Compound; Space group; Case; Functional; Result; lab value
Fe8NiCo3; No. 221; substitutional As on the Fe site (AsFe), 1 in 16; PBEsol; "lattice constant a 5.395 Å; average distance from the dopant site to its 4 nearest neighbors 2.355 Å; change in cell volume per atom 0.539 %"; -
MoW2Si6; No. 12; -; PBE; "lattice constant a 8.504 Å; unit-cell parameter b 3.225 Å; length of lattice vector c 9.678 Å"; -
InCo4Fe2Sb; No. 166; substitutional Hg on the In site (HgIn), 1 in 4; PBE; "lattice constant a 4.244 Å; length of lattice vector c 20.76 Å; average distance from the dopant site to its 14 nearest neighbors 2.776 Å; change in cell volume per atom 0.060 %"; -
Na2Te; No. 225; -; PBE; "lattice constant a 7.321 Å; crystal density 2.938 g/cm3; average nearest-neighbor distance ⟨dNN⟩ 3.170 Å; shortest interatomic contact 3.170 Å"; a = 7.31 Å (fluorite, X-ray diffraction), density 2.9 g/cm³
ordered W0.5Mo0.5Se2; No. 9; -; PBE+D3(BJ); "lattice constant a 13.26 Å; unit-cell parameter b 6.571 Å; length of lattice vector c 5.691 Å; crystal density 8.328 g/cm3; average nearest-neighbor distance ⟨dNN⟩ 2.531 Å; angle β between the conventional lattice vectors a and c 106.6 deg"; -
ordered In0.5Al0.5P; No. 31; -; r2SCAN; "lattice constant a 4.008 Å; unit-cell parameter b 6.960 Å; length of lattice vector c 6.571 Å; crystal density 3.692 g/cm3; average nearest-neighbor distance ⟨dNN⟩ 2.406 Å; shortest interatomic contact 2.352 Å"; -
MgKP; No. 129; -; PBEsol; "lattice constant a 4.418 Å; length of lattice vector c 7.512 Å"; a = 4.446, c = 7.544 Å
Ag2O8IBr; No. 82; substitutional Cd on the Ag site (CdAg) (site 1 of 2), 12.5% Cd; PBEsol; "lattice constant a 5.198 Å; length of lattice vector c 11.92 Å; average distance from the dopant site to its 8 nearest neighbors 2.468 Å; change in cell volume per atom -0.742 %"; -
Mg3CuO4; Pm-3m; Au substituting for Cu, 1 in 4; PBEsol; "lattice constant a 4.243 Å; average distance from the dopant site to its 6 nearest neighbors 2.246 Å; change in cell volume per atom 3.223 %"; -
β-Si3N4; P63/m; C substituting for N (site 2 of 2), 1 in 16; PBE; "lattice constant a 7.678 Å; length of lattice vector c 2.943 Å; average distance from the dopant site to its 3 nearest neighbors 1.811 Å; change in cell volume per atom 1.322 %"; -
Zn4RbAs3; No. 123; -; r2SCAN; "lattice constant a 4.150 Å; length of lattice vector c 10.40 Å"; a = 4.171, c = 10.355 Å (200 K, diffraction)
ordered Mg0.75Zn0.25O; No. 156; -; r2SCAN; "lattice constant a 3.240 Å; length of lattice vector c 10.40 Å"; -
ordered GaP0.5As0.5; No. 6; substitutional Se on the As site (SeAs) (site 1 of 3), 1 in 6; LDA; "lattice constant a 6.802 Å; unit-cell parameter b 3.903 Å; length of lattice vector c 9.535 Å; average distance from the dopant site to its 4 nearest neighbors 2.521 Å; change in cell volume per atom 1.315 %"; -
Mo3TiN4; No. 164; -; LDA; "lattice constant a 2.820 Å; length of lattice vector c 11.13 Å"; -
TiSe2; -; sheet; PBEsol; "lattice constant a 3.462 Å; thickness t measured between outermost atomic centres 3.109 Å"; -
ZrBaTe6; No. 38; -; PBE+D3(BJ); "lattice constant a 4.308 Å; unit-cell parameter b 4.324 Å; length of lattice vector c 26.02 Å; crystal density 6.810 g/cm3; average nearest-neighbor distance ⟨dNN⟩ 3.085 Å; average interlayer distance d 13.01 Å"; -